| compound | symmetry | method | V/N [Å3/atom] | experimental value |
|---|---|---|---|---|
| GaCd₂CuS₄ | I-42m, no. 121 | HSE06 | 22.1 | - |
| Bi2(SO4)3 | C2/c | HSE06 | 15.1 | - |
| Fe₃K₄F₁₂ | R-3m, no. 166 | r2SCAN+U | 14.0 | volume 14.18 Å³/atom (296 K, diffraction) |
| Al₃Hf₅N | P6₃/mcm, no. 193 | r²SCAN | 17.6 | - |
| Ag2GaBS4 | I-4 | HSE06 | 18.9 | - |
| ScNb2C3 | Pnma | r²SCAN | 11.5 | - |
| SnHgCu₂Te₄ | I-42m, no. 121 | r²SCAN | 30.3 | - |
| TlCrSnS4 | Pm | r2SCAN+rVV10 | 24.2 | - |